Measurements on LaSe (Fm-3m) find a formation enthalpy of -398.5 kJ/mol (298.15 K, derived from measured atomisation enthalpy, Knudsen effusion mass spectrometry). We ran PET-OMAD-S (machine-learned potential) on rock salt lanthanum monoselenide (space group Fm-3m) and found that its enthalpy of formation is -1.88 eV/atom. When orthorhombic InGaPSb (space group Pmm2) (-0.8% biaxial strain in the (010) plane) is calculated with GGA-PBEsol, the length of lattice vector a is 4.152 angstrom, the b lattice parameter is 4.276 angstrom, the c lattice constant is 5.981 angstrom, the density is 5.274 g/cm^3, the mean NN distance is 2.509 angstrom and the shortest Sb nearest-neighbour distance is 2.613 angstrom. We ran LDA on trigonal CuAgInSn (space group P3m1) (+1% biaxial strain in the (10-10) plane) and found that its cell volume per atom is 20.3 A^3/atom. When cubic Mn₄Zn₃Pd (space group Im-3m) is calculated with MACE-MPA-0 (machine-learned potential), the enthalpy of formation is -0.02 eV/atom. In experiments on unstrained Li2SiO3 (Cmc21), the volume is 9.84 Å³/atom (diffraction). We ran LDA on orthorhombic lithium metasilicate (space group Cmc2₁) (-1.6% biaxial strain in the (100) plane) and found that its cell volume per atom is 9.2 A^3/atom. We ran GGA-PBEsol on tetragonal InGa₃Al₂P₆ (space group P-4m2) (-1% biaxial strain in the (110) plane) and found that its total energy per atom referenced to zero strain is 1.757 meV atom⁻¹ and its average in-plane normal stress (+ tensile, − compressive) is -1.294 GPa. We ran LDA on rhombohedral MgZnSn₂O₆ (space group R3) and found that its lowest zone-centre optic mode frequency (negative when imaginary) is 135.5 cm⁻¹, its ⟨ε∞⟩ is 4.220, its long-wavelength refractive index n∞ averaged over polarisation directions is 2.054 and its birefringence Δn (ne − no) is -0.078. When tetragonal RuMo₄ (space group I4/mmm) is calculated with LDA, the density of states N(E) averaged over approximately EF ± 0.2 eV is 0.867 states/eV per atom. When rhombohedral Al₆MoO₁₂ (space group R-3) is calculated with PET-OMat-S+D3(BJ) (machine-learned potential), the lowest zone-centre optic mode frequency (negative when imaginary) is 208.8 cm⁻¹. We ran r²SCAN on Ag2Br3 (space group R-3c) and found that its length of lattice vector a is 6.935 angstrom, its c lattice constant is 19.05 angstrom, its density is 5.720 g/cm^3 and its mean NN distance is 2.773 angstrom. We ran r²SCAN on TiReTe4 (space group P-6m2) and found that its density of states N(E) averaged over approximately EF ± 0.2 eV is 0.484 states/eV per atom and its near-EF spin polarization is 31.22 %. We ran r2SCAN+D3(BJ) on rhombohedral ScAlN₂ (space group R-3m) and found that its ΔE vs. Cm order is -30.84 meV atom⁻¹. We ran GGA-PBEsol on rhombohedral LiNaClBr (space group R3m) and found that its cell volume per atom is 20.9 A^3/atom. We ran GGA-PBEsol on orthorhombic Ti₄CN₃ (space group Pmmm) (at 12 GPa) and found that its maximum first-shell bond length around carbon is 2.101 angstrom and its volume change is -3.721 %. We ran r²SCAN on trigonal CdSnPCl (space group P3m1) and found that its computed E_gap is 0.00 eV. When AuSn8Sb (space group C222) (+1.5% biaxial strain in the (001) plane) is calculated with GGA-PBE, the maximum first-shell bond length around gold is 2.943 angstrom and the (001) out-of-plane strain is -1.591 %. When CsYF4 (space group R-3m) is calculated with GGA-PBE, the cell volume per atom is 19.0 A^3/atom. We ran HSE06@PBE on tetragonal Mg₂SnSiN₄ (space group I-4) (+0.8% uniaxial strain along [001]) and found that its computed lowest direct bandgap is 3.486 eV. When tetragonal LiGdOS (space group P4/nmm) (+1% biaxial strain in the (001) plane, other dimensions held) is calculated with GGA-PBE, the maximum local spin moment is 6.771 μ_B, the total energy per atom referenced to zero strain is 1.608 meV atom⁻¹ and the average in-plane normal stress (+ tensile, − compressive) is 1.847 GPa. Experiment gives unstrained GeO2 (rutile, P42/mnm) an optical gap of 5.35 eV (direct-allowed transition). When rutile germanium dioxide (space group P4₂/mnm) (+0.8% biaxial strain in the (001) plane) is calculated with GGA-PBE, the computed E_gap is 1.15 eV. When rhombohedral PbBi₂TiO₆ (space group R3) is calculated with LDA, the hole effective mass mh* harmonically averaged over directions is 0.864 m0. When tetragonal tungsten digermanide (space group I4/mmm) (+1% biaxial strain in the (100) plane) is calculated with r²SCAN, the cell volume per atom is 15.3 A^3/atom. When tetragonal Ba₂TiSnO₆ (space group P4/mmm) (-1% biaxial strain in the (001) plane) is calculated with GGA-PBEsol, the (001) out-of-plane strain is 0.681 %. We ran WC on trigonal Li₂AgHF₂ (space group P-3m1) (+3% biaxial strain in the (0001) plane) and found that its cell volume per atom is 10.6 A^3/atom.